Calculated properties

When NbAsP [C2/m] is calculated with PET-OMat-S+D3(BJ) (machine-learned potential), the arithmetic mean of the Voigt and Reuss shear moduli is 79.45 GPa and the isotropic Young's modulus in the Voigt–Reuss–Hill (VRH) scheme is 197.9 GPa.
We ran r2SCAN+rVV10 on Li2SrNb2O7 [Cmcm] (remark: doubtful: it includes the strain energy of another functional's geometry) and found that its formation energy per atom is -2.9 eV per atom.
We ran LDA on TaGe2 [P3212] and found that its N(E) within ~0.4 eV of EF is 0.326 states/eV per atom.
We ran WC on YH3O3 [P63/m] (remark: doubtful: it includes the strain energy of another functional's geometry) and found that its formation energy per atom is -2.1 eV per atom. Measurements on it find a formation enthalpy of -1435 kJ/mol, or -2.125 eV/atom (298 K).
We ran r2SCAN+rVV10 on the (11-20) surface of MgZr [R-3m] (10.6 Å film) and found that its electron work function is 3.5 eV.
When MoSiC2 [R3m] is calculated with PET-OMat-S (machine-learned potential), the frequency of the lowest Γ-point optical mode (negative values denote imaginary frequencies) is 141.8 1/cm.
We ran r²SCAN on sulfur on the nitrogen site (site 2 of 3) in HfZr3CN3 [R3m] (1 in 12) and found that its N(E) within ~0.4 eV of EF is 0.255 states/eV per atom.
When a neutral S vacancy (site 2 of 4) in Mo4S4SeTe3 [P3m1] (36-atom cell) is calculated with PBE+D3(BJ), the calculated gap between the highest occupied and lowest unoccupied levels is 0.000 eV.
When SnF2 [P41212] is calculated with HSE06@PBE, the calculated widest DOS gap near the Fermi level EF is 4.118 eV and the calculated gap between the highest occupied and lowest unoccupied levels is 4.118 eV.
When a neutral vacancy on the yttrium sublattice in YGa2 [P6/mmm] (24-atom cell) is calculated with LDA, the N(E) within ~0.4 eV of EF is 0.485 states/eV per atom.
When a (10-10)-oriented FeCo2Si6 surface [P-3m1] (9.8 Å film) is calculated with WC (remark: doubtful), the electron work function is 4.7 eV.
When a (100)-oriented TiVO4 surface [Cmmm] (6.4 Å film) is calculated with PBEsol, the largest local spin magnetic moment μ_spin is 0.688 μB.
When Al4AsSb3 [R3m] is calculated with PBE+D3(BJ) (remark: doubtful: it includes the strain energy of another functional's geometry), the formation energy per atom is -0.1 eV per atom.
We ran HSE06 on a 2D form of ScSbSeSTe and found that its calculated band gap is 2.0 eV.
When AuGaAl [P4mm] is calculated with r²SCAN, the calculated band gap is 0.0 eV.
When a (11-20)-oriented Co2AsI surface [P-6m2] (10.8 Å film) is calculated with PBEsol, the average nearest-neighbour interatomic distance is 2.386 angstrom, the vertical distance between the film's topmost and bottommost nuclei is 9.778 angstrom and the minimum nearest-neighbour distance is 2.251 angstrom.
We ran PBE on Al substituting for Si in beta-Si3N4 [P63/m] (1 in 12) (remark: doubtful: the moment doesn't fit the electron count, so bands are partly filled on this k-mesh) and found that its calculated widest DOS gap near the Fermi level EF is 4.170 eV and its calculated gap between the highest occupied and lowest unoccupied levels is 0.000 eV. As measured, undoped Si3N4 (amorphous) has a band gap of 5.0 eV (approximate value).
When LaCuOSe [P4/nmm] is calculated with HSE06, the calculated smallest valence-to-conduction band gap at the same k-point is 2.768 eV. Experiment gives it a band gap of 2.8 eV (powder, diffuse reflectance absorption edge).
When a (010)-oriented NaMnH4 surface [Cmmm] (10.2 Å film) is calculated with PBEsol, the vertical distance between the film's topmost and bottommost nuclei is 9.163 angstrom and the minimum nearest-neighbour distance is 1.621 angstrom.
When a (100)-oriented CeNi2As2 surface [I4/mmm] (8.0 Å film) is calculated with PBEsol (remark: doubtful), the N(E) within ~0.2 eV of EF is 1.914 states/eV per atom.
We ran PBE on Nb3WSi8 [Immm] and found that its lattice constant a is 4.623 angstrom, its lattice parameter b is 8.146 angstrom and its c lattice constant is 9.250 angstrom.
We ran PBE+D3(BJ) on a neutral vacancy on the magnesium sublattice in hexagonal perovskite CsMgCl3 (30-atom cell) (remark: doubtful: the moment doesn't fit the electron count, so bands are partly filled on this k-mesh) and found that its net spin magnetic moment per cell is 1.898 μB and its largest local spin magnetic moment μ_spin is 0.177 μB.
We ran PET-OMAD-S (machine-learned potential) on In3AlGa2Sb6 [C2] and found that its arithmetic mean of the Voigt and Reuss shear moduli is 23.01 GPa, its isotropic Young's modulus in the Voigt–Reuss–Hill (VRH) scheme is 58.68 GPa, its maximum zone-centre vibrational frequency of the computational cell is 292.1 1/cm, its enthalpy of mixing ΔH_mix from the P-4m2 end members InGaSb2 and InAlSb2 is 0.652 meV atom⁻¹, its ν (Hill average) is 0.275 and its empirically estimated Vickers hardness is 3.475 GPa.
We ran PBEsol on a (100)-oriented PdPtSn8 surface [C222] (9.6 Å film) and found that its surface energy is 0.9 J/m2.
When a neutral vacancy on the oxygen sublattice in Sc2O2Se [I4/mmm] (25-atom cell) is calculated with HSE06+D3(BJ)-ATM, the calculated widest DOS gap near the Fermi level EF is 1.192 eV and the calculated gap between the highest occupied and lowest unoccupied levels is 0.662 eV.
When AlCl3 [C2/m] is calculated with PET-OMat-S+D3(BJ) (machine-learned potential), the atomic volume is 22 Å^3/atom. In experiments on AlCl3 (C2/m), the volume is 22.09 Å³/atom (diffraction).
When MgCdTe2 [Cm] is calculated with PBEsol (remark: doubtful), the mean high-frequency relative permittivity is 7.048 and the directionally averaged long-wavelength refractive index is 2.655.
When ZrTi3S8 [Cmmm] is calculated with PBEsol, the atomic volume is 20 Å^3/atom.
When a 2D form of BiSbTe3 [P21/m] (2 layers) is calculated with HSE06@PBE, the E_vac − E_CBM is 4.2 eV.
When a neutral P vacancy (site 5 of 6) in InGa5P6 [P1] (24-atom cell) is calculated with rSCAN, the calculated widest DOS gap near the Fermi level EF is 0.556 eV and the calculated gap between the highest occupied and lowest unoccupied levels is 0.000 eV.
When a neutral vacancy on the sulfur sublattice in CdZn3S2Se2 [Cmm2] (32-atom cell) is calculated with PBEsol, the mean outward relaxation of the nearest neighbours around the defect is -0.175 angstrom and the maximum atomic displacement in the host lattice is 0.950 angstrom.
We ran PBEsol on manganese on the cobalt site in Co2ZrSi2 [I4/mmm] (1 in 10) and found that its substitution energy E_sub is 0.8 eV.